Formula, Space group, System, lab value, Functional, Remark, Result
In2GaAs3, "Cm, monoclinic", "neutral vacancy on the indium sublattice (V_In) (site 3 of 4), 36-atom cell, from the pure elements", -, DFT-PBE, -, formation energy 2.9 eV
chalcopyrite MgSiP2, I-42d, "neutral P vacancy, 32-atom cell, from the pure elements", -, PBEsol+D3, doubtful: it includes the strain energy of another functional's geometry, formation energy 2.9 eV
TiMoSi2, "P21/m, monoclinic", "(010) facet, 6.0 Å film", -, DFT-PBE, -, work function 4.2 eV
ordered Si0.5Ge0.5, "P1, triclinic", "neutral vacancy on the silicon sublattice (V_Si) (site 4 of 4), 32-atom cell", -, DFT-PBE, -, mean outward shift of the defect site's first shell of neighbours -0.129 Å; largest shift of a host atom 0.454 Å
FePtNi2, "Imma, orthorhombic", "(110) facet, 6.3 Å film", -, BLYP, doubtful: it includes the strain energy of another functional's geometry, surface energy 1.3 J/m2
ordered Sn0.75Ge0.25S2, "P2/m, monoclinic", "two-dimensional (2D) nanosheet, 1 layer", -, r2SCAN+D3(BJ), -, electron effective mass 0.39 m_e
LaRhGe3, I4mm, "(100) surface, 8.8 Å film", -, r2SCAN+rVV10, -, work function 4.2 eV
Sn2S3Te, P3m1, "neutral S vacancy (site 2 of 3), 24-atom cell", -, PBE+D3(BJ), -, density of states within about 0.4 eV of the Fermi level 0.329 states/eV per atom
ordered In0.75Ga0.25Te0.5Se0.5, "P3m1, trigonal", "neutral tellurium-on-selenium antisite (Te_Se) (site 1 of 2), 32-atom cell", -, PBE+D3(BJ), -, mean outward shift of the defect site's first shell of neighbours 0.071 Å; largest shift of a host atom 0.074 Å
TiOCl, "Pmmn, orthorhombic", "two-dimensional (2D) nanosheet, 1 layer", "bulk TiOCl (orthorhombic FeOCl type, Pmmn): band gap 2.0 eV (optical spectroscopy)", DFT (r2SCAN), -, calculated band gap 0.0 eV
Zr2TiPtSi4, "Pm, monoclinic", under -2% of biaxial strain in the (001) plane (on the ordered crystal's own axes), -, DFT-PBEsol, -, lattice constant a 4.974 Å; lattice constant b 3.655 Å; lattice constant c 7.060 Å
rock-salt LiCl, Fm-3m, "(001) surface, 5.1 Å film", -, DFT-PBEsol, doubtful, mean distance to the nearest neighbour 2.436 Å; shortest distance between two atoms 2.436 Å
rhombohedral Al4C3, "R-3m, rhombohedral", "neutral vacancy on the carbon sublattice (V_C) (6-fold site), under -1.5% of biaxial strain in the (0001) plane, 28-atom cell", -, TPSS, "doubtful: the moment doesn't fit the electron count, so bands are partly filled on this k-mesh", net spin moment of the cell 0.657 μB; largest spin moment on one atom 0.021 μB
ordered Cd0.5Zn0.5AlGaO4, "C2/m, monoclinic", -, -, RPBE, doubtful: it includes the strain energy of another functional's geometry, energy of mixing from CdZnGa4O8 and CdZnAl4O8 in the C2/m structure 6.467 meV/atom
ordered InSe0.5S0.5, "R3m, rhombohedral", "two-dimensional (2D) nanosheet, 4 layers", -, r2SCAN+D3(BJ), doubtful, ionization potential 5.6 eV
zinc-blende SnC, -, "(110) facet, 5.4 Å film, hydrogen-capped", -, HSE06@PBE, -, ionization potential 5.2 eV